{"compound": "hcp magnesium", "space_group": "P63/mmc, no. 194", "method": "GGA-PBE", "incompressibility [GPa]": 36, "experiment": "bulk modulus = 35.4 GPa (300 K)"}
{"compound": "CsCl-type LaAg", "method": "HSE", "incompressibility [GPa]": 52, "experiment": "bulk modulus = 48.9 GPa (270 K, from measured elastic constants)"}
{"compound": "rock-salt rubidium fluoride", "space_group": "Fm-3m, no. 225", "method": "r2SCAN0", "incompressibility [GPa]": 31, "experiment": "bulk modulus = 28.02 GPa (rock salt, single crystal, 300 K, adiabatic, ultrasonic pulse)"}
{"compound": "α-beryllium hydride", "method": "r2SCAN, Reuss's bound at 300 K", "incompressibility [GPa]": 21}
{"compound": "skutterudite cobalt triarsenide", "space_group": "Im-3, no. 204", "method": "GGA-PBE", "incompressibility [GPa]": 114, "experiment": "bulk modulus = 101 GPa (skutterudite)"}
{"compound": "forsterite (magnesium orthosilicate)", "space_group": "Pnma, no. 62", "method": "rev-vdW-DF2", "incompressibility [GPa]": 123, "experiment": "bulk modulus = 129 GPa (olivine, single crystal, Brillouin scattering)"}
{"compound": "chalcopyrite zinc tin arsenide", "method": "r2SCAN0", "incompressibility [GPa]": 67}
{"compound": "brucite (magnesium hydroxide)", "method": "revPBE+D3", "incompressibility [GPa]": 58, "experiment": "bulk modulus = 39.6 GPa (brucite (CdI2-type, trigonal), 300 K, synchrotron powder X-ray diffraction under pressure)"}
{"compound": "half-Heusler ErPdSb", "method": "OFR2", "incompressibility [GPa]": 106}
{"compound": "alpha-scandium", "method": "RPBE", "incompressibility [GPa]": 51, "experiment": "bulk modulus = 56.7 GPa (α, hcp, 300 K)"}
{"compound": "cubic GdAl2", "space_group": "Fd-3m, no. 227", "method": "PBE+D3", "incompressibility [GPa]": 82, "experiment": "bulk modulus = 75.3 GPa"}
{"compound": "cubic zirconium tungstate", "space_group": "P213, no. 198", "method": "B3LYP", "incompressibility [GPa]": 95, "experiment": "bulk modulus = 72.5 GPa (cubic)"}
{"compound": "2H-tin disulfide", "method": "r2SCAN+D4", "incompressibility [GPa]": 34, "experiment": "bulk modulus = 29 GPa (berndtite, single crystal, isothermal, linear P-V fit to 5 GPa, static compression)"}
{"compound": "body-centered cubic vanadium", "method": "r2SCAN+rVV10", "incompressibility [GPa]": 198, "experiment": "bulk modulus = 160 GPa (bcc)"}
{"compound": "PdCrO2 delafossite", "method": "MS2", "incompressibility [GPa]": 192}
{"compound": "cubic Ca3Fe2Si3O12", "space_group": "Ia-3d, no. 230", "method": "PBE+U", "incompressibility [GPa]": 136, "experiment": "bulk modulus = 157 GPa (andradite, garnet, single crystal, 298 K, adiabatic, 96 mol% andradite)"}
{"compound": "cubic potassium fluoride", "space_group": "Fm-3m, no. 225", "method": "r2SCAN+D3", "incompressibility [GPa]": 38, "experiment": "bulk modulus = 30.89 GPa (rock salt, 300 K, isothermal, from single-crystal constants, ultrasonic pulse)"}
{"compound": "cubic strontium chloride", "method": "vdW-DF2", "incompressibility [GPa]": 35, "experiment": "bulk modulus = 36.2 GPa"}
{"compound": "AlSb", "space_group": "F-43m", "system": "on the r2SCAN+rVV10 structure", "method": "AFQMC, under hydrostatic pressure", "remark": "in a supercell of 8 atoms, carried to the infinite crystal by the RPA", "incompressibility [GPa]": 61, "experiment": "bulk modulus = 58.2 GPa"}
{"compound": "cubic Bi12GeO20", "space_group": "I23, no. 197", "method": "optB88-vdW", "incompressibility [GPa]": 60, "experiment": "bulk modulus = 63.3 GPa"}
{"compound": "wurtzite-derived beryllium silicon nitride", "method": "revTPSS", "incompressibility [GPa]": 226}
{"compound": "orthorhombic dinickel silicide", "space_group": "Pnma, no. 62", "method": "PBE+D3", "incompressibility [GPa]": 213, "experiment": "bulk modulus = 147 GPa (Pbnm, third-order Birch-Murnaghan fit to 75 GPa, X-ray diffraction)"}
{"compound": "3C-silicon carbide", "method": "optB88-vdW", "incompressibility [GPa]": 211, "experiment": "bulk modulus = 224 GPa (β (cubic))"}
{"compound": "NH4Cl", "space_group": "P-43m", "method": "RPBE", "incompressibility [GPa]": 16, "experiment": "NH4Cl (solid, Pm-3m): bulk modulus = 18.2 GPa (single crystal, 300 K, from single-crystal elastic constants, cubic)"}